Cd8S7Se [P2/m] was studied in CHGNet 0.3.0 (machine-learned potential), where its cell volume per atom equals 21 Å^3/atom.
Within MACE-MPA-0 (machine-learned potential), Nb2AsP [Imm2, No. 44] (-1% (100) biaxial strain) is found to have a cell volume per atom of 16 Å^3/atom.
Within PET-MAD-S 1.6+D3(BJ) (machine-learned potential), In2GaAlSb4 [Cm] is found to have a cell volume per atom of 31 Å^3/atom.
VTaLi2O6 [R-3, No. 148] was studied in revTPSS, where its cell volume per atom equals 10 Å^3/atom.
MgGeO3 [P4mm, No. 99] was studied in LDA, where its cell volume per atom equals 11 Å^3/atom. Experimentally, MgGeO3 (C2/c) has a volume of 10.88 Å³/atom (293 K, diffraction).
Within LDA, Si [I4/mmm, No. 139] (starting from the Immm structure) is found to have a cell volume per atom of 14 Å^3/atom. When Si (Fd-3m) is measured, the volume is 20.02 Å³/atom (diffraction).
Within rigid-ion Morse (force field), TiZrO4 [I-4m2, No. 119] (-1% (001) biaxial strain) is found to have a cell volume per atom of 13 Å^3/atom.
CuAgO4 [Amm2, No. 38] (under an applied pressure of 7.5 GPa) was studied in GGA-PBEsol, where its cell volume per atom equals 10 Å^3/atom.
Zr4MoC5 [R-3m] (+0.8% uniaxial strain along [0001]) was studied in PET-OMAD-S (machine-learned potential), where its cell volume per atom equals 12 Å^3/atom.
SnSi3 [P-4m2, No. 115] (-1% (110) biaxial strain) was studied in GFN1-xTB (tight binding), where its cell volume per atom equals 24 Å^3/atom.
Within PBEsol+D3(BJ), CuLiF2 [P4/mmm, No. 123] (remark: doubtful: it relaxed to a cell whose proportions differ from the given one's by over 8%) is found to have a cell volume per atom of 10 Å^3/atom.
rhombohedral Al4C3 (+3.6% (11-20) biaxial strain) was studied in SevenNet-l3i5 (machine-learned potential), where its cell volume per atom equals 12 Å^3/atom. As measured, unstrained Al4C3 (R-3m) has a volume of 11.42 Å³/atom (diffraction).
Within EAM (force field), B2 AlNi (+0.75% (111) biaxial strain) is found to have a cell volume per atom of 11 Å^3/atom. When unstrained AlNi (Pm-3m) is measured, the volume is 11.96 Å³/atom (diffraction).
MoSSe [P-6m2, No. 187] was studied in PBE+D3(BJ), where its cell volume per atom equals 18 Å^3/atom.
Fe3P2O10 [C2/m] was studied in MACE-MPA-0 (machine-learned potential), where its cell volume per atom equals 12 Å^3/atom.
Within MACE-MPA-0 (machine-learned potential), Zr2WSiO8 [R3m] (+2.25% uniaxial strain along [0001]) is found to have a cell volume per atom of 26 Å^3/atom.
Hf3TiC3N [R3m, No. 160] (+1% (0001) biaxial strain) was studied in MACE-MPA-0 (machine-learned potential), where its cell volume per atom equals 12 Å^3/atom.
AlGaIn2Se6 [Cm, No. 8] was studied in GGA-PBEsol, where its cell volume per atom equals 24 Å^3/atom.
NbTa3Li2Ag2O12 [R3, No. 146] was studied in GGA-PBEsol, where its cell volume per atom equals 11 Å^3/atom.
Within PET-OMAD-S (machine-learned potential), GaInPSb [Pmm2, No. 25] is found to have a cell volume per atom of 27 Å^3/atom.
cubic perovskite TiSrO3 (+2.4% (110) biaxial strain) was studied in MS2, where its cell volume per atom equals 12 Å^3/atom. Measurements on unstrained TiSrO3 (Pm-3m) find a volume of 11.91 Å³/atom (diffraction).
Ru2FeSn [Fm-3m] was studied in r²SCAN, where its cell volume per atom equals 15 Å^3/atom. Experiment gives it a volume of 14.91 Å³/atom (diffraction).
KLaNb2O6 [P4/mmm] was studied in SevenNet-l3i5 (machine-learned potential), where its cell volume per atom equals 14 Å^3/atom.
Mg4SiGe [P4/mmm, No. 123] (uniaxially strained by -1.5% along [100]) was studied in r2SCAN+D3(BJ), where its cell volume per atom equals 21 Å^3/atom.